DFT results

half-Heusler NiTiSb by revPBE+D3 -> formation energy -0.54 eV per atom
AgI [F-43m] by PBE+D3 -> formation energy -0.15 eV per atom [experimental value: formation enthalpy -14.91 kcal/mol, or -0.3233 eV/atom (zinc blende (γ))]
layered cesium antimony iodide by DFT (PBEsol) -> formation energy -0.89 eV per atom
ZnCr2O4 [Fd-3m] by LAK -> formation energy -2.39 eV per atom [experimental value: formation enthalpy -1550 kJ/mol (298 K, thermochemical tables)]
TaFe2 [P63/mmc] by MS2 -> formation energy -0.17 eV per atom [experimental value: formation enthalpy -0.2 eV/atom]
spinel-type potassium tetracyanocadmate by LAK -> formation energy -0.15 eV per atom
α-cesium antimony chloride [P321, #150] by DFT (PBEsol) -> formation energy -1.49 eV per atom
BaSi2O5 [Pnma] by r²SCANh -> formation energy -3.20 eV per atom [experimental value: formation enthalpy -609 kcal/mol, or -3.301 eV/atom (298 K)]